Computed values

crystal, symmetry, system, method, remark, result, measured
CrMn2Si, Fm-3m, "(110) surface, 7.8 Å film", PBEsol, doubtful, mean nearest-neighbor separation 2.359 Å; distance between the top and bottom atomic planes of the slab 6.214 Å; minimum nearest-neighbour distance 2.340 Å, -
Ga5As4Sb, I-4, "Cd substituting for Ga (next to 4 As), 1 in 20", LDA, doubtful: it includes the strain energy of another functional's geometry, ΔE_sub 0.85 eV, -
tetragonal NbPd₇, I4/mmm, -, PBEsol, -, C33 285.2 GPa; C44 109.6 GPa; ν_VRH 0.322; longitudinal sound velocity v_l (polycrystalline) 5.252 km s⁻¹; S-wave velocity of the polycrystalline material 2.691 km s⁻¹; Debye temperature Θ_D from the average sound velocity 365.7 K, -
Mo2V2S3Se5, P3m1, "Fe substituting for V (next to 6 Se), 1 in 6", PBEsol+DMFT, -, largest long-lived d-shell local moment in the paramagnetic state 0.551 μ_B; highest instantaneous on-site magnetic moment of the d electrons 1.831 μ_B, -
trigonal MoN (molybdenum mononitride), P3m1, "arsenic substituting for nitrogen (As_N), 1 in every 18 substituted", r2SCAN+D3(BJ), -, average DOS within approximately ±0.4 eV of the Fermi level 0.504 states/eV per atom, -
monoclinic ordered HfSn₀.₅Ge₀.₅O₄, P2/m, "neutral hydrogen interstitial (Hᵢ), relative to the pure elements, supercell of 24 atoms", HSE06, doubtful: it includes the strain energy of another functional's geometry, formation energy 1.38 eV, -
Pd₆Sn₂Si, -, "(101̄0) surface slab, around 12 Å in thickness, indices relative to the ordered structure's axes, outermost Pd exchanged for Pt", r²SCAN, -, vacuum work function 4.79 eV, -
BaNi₂Si, -, "(100) surface slab, ~10 Å thick, outermost Ba replaced by Ca", HSE06, -, average DOS within approximately ±0.2 eV of the Fermi level 0.293 states/eV per atom, -
monoclinic Sc₂TiZnN, P2/m, "gallium substituting for zinc (Ga_Zn), 1 in every 6 substituted", WC, doubtful: it includes the strain energy of another functional's geometry, ΔE_sub -0.96 eV, -
rhombohedral Ta₆Mo, R3̄m, "tungsten substituting for tantalum (W_Ta) (next to 3 Mo and 11 Ta), 1 in every 24 substituted", HSE06, -, ΔE_sub 0.08 eV, -
tetragonal SrAu₂Ge₂, P4/nmm, -, r²SCAN, -, average volume per atom 21.5 Å3/atom, SrAu2Ge2 (I4/mmm): volume = 21.05 Å³/atom (diffraction)
Mg₂NiGa₃, -, "(010) surface slab, around 8 Å in thickness, indices relative to the ordered structure's axes, outermost Mg exchanged for Cd", PBEsol, -, mean nearest-neighbor separation 2.572 Å; thickness between the outermost atoms 7.354 Å; substituent–host nearest-neighbor distance in the film 3.045 Å, -
monoclinic VNbO₄, P2/c, -, HSE06, -, total magnetic moment per atom 0.33 μB/atom, -
delafossite CuAlO2, R-3m, "W substituting for Al, 1 in 13", r²SCAN, -, calculated maximum bandgap in the neighbourhood of the Fermi energy 1.037 eV; calculated highest occupied to lowest unoccupied eigenvalue gap 1.037 eV, -
monoclinic HfTaS₂Se₂, Cm, "ultrathin sheet, 1-layer-thick film", HSE06+D3(BJ), doubtful: it includes the strain energy of another functional's geometry, E_f -1.19 eV/atom, -
SrZn2Al6, P4/mmm, "neutral Sr-on-Al antisite (site 1 of 3), 36-atom cell, from the pure elements", rev-vdW-DF2, doubtful: it includes the strain energy of another functional's geometry, formation energy 0.97 eV, -
RbLaTl2Br6, R3, "Ba substituting for Rb, 1 in 4", HSE06, doubtful: it includes the strain energy of another functional's geometry, ΔE_sub 0.75 eV, -
tetragonal Y₈Ge₅S, I4̄, "antimony substituting for germanium (Sb_Ge) (site 2 of 2), 1 in every 10 substituted", BEEF-vdW, "doubtful: the cells may differ in a second way, such as a distortion that only some of them made, so their differences needn't come from the stated change", average DOS within approximately ±0.4 eV of the Fermi level 0.693 states/eV per atom, -
monoclinic SrMo₂S₆, C2/m, -, r2SCAN0, -, calculated bandgap 1.89 eV, -
monoclinic In₃AsS₃ (010), Cm, 8.1 Å slab, r2SCAN+rVV10, -, electron affinity (EA) 4.31 eV, -
Hf₅In₃, -, "(110) surface slab, approximately 11 Å thick, {100} in cubic notation, with tin replacing the outermost indium", HSE06, -, calculated bandgap 0.00 eV, -
Ba2SrCl6, P-62m, "Se substituting for Cl (12-fold site), 1 in 36", HSE06, -, lattice parameter a 8.076 Å; c 4.513 Å; ⟨d⟩ from the doped site to its 12 NNs 3.454 Å; ΔV/V (per-atom volumes) 0.707 %, -
ScAl4N5, Cm, "neutral H interstitial, 50-atom cell, from the pure elements", r²SCAN, -, formation energy 2.40 eV, -
monoclinic Ge₂SnCl₇F, Cm, -, vdW-DF-cx, -, "energy of mixing ΔE_mix (reference states: Ge₂SnF₈ and Ge₂SnCl₈, both in space group C2/m) 11.03 meV/atom", -
tetragonal La₂Co₃PtAs₄, P4̄m2, "neutral missing arsenic atom (V_As) (site 3 of 3), relative to the pure elements, supercell of 30 atoms", MACE-MPA-0 (machine-learned potential), -, formation energy 3.13 eV, -
MoSi2-type Au₂Al (101), I4/mmm, 6.2 Å slab, r2SCAN+SOC, -, vacuum work function 4.69 eV, -
monoclinic Pb₃TiO₅, P2₁, -, SevenNet-0 (machine-learned potential), -, E_f -1.82 eV/atom, -
hexagonal MgPtSn, P6̄2m, "nickel substituting for platinum (Ni_Pt) (next to 3 Mg and 6 Sn), 1 in every 9 substituted", HSE06, -, average DOS within approximately ±0.4 eV of the Fermi level 0.278 states/eV per atom, -
monoclinic MoReS₄, Cm, "ultrathin sheet, 2 monolayers", HSE03, -, calculated bandgap 0.69 eV, -
tetragonal BaNiSi (100), P4/nmm, 10.0 Å slab, MACE-MPA-0 (machine-learned potential), -, surface energy γ 0.64 J m⁻², -
rhombohedral NaCrF₆, R3̄, -, MVS, -, average DOS within approximately ±0.4 eV of the Fermi level 0.520 states/eV per atom; spin polarization near E_F 100 %; maximum local spin moment 1.079 μ_B, -
tetragonal LiCdHgGaTe₄, I4̄, -, r²SCAN, -, E_f -0.56 eV/atom, -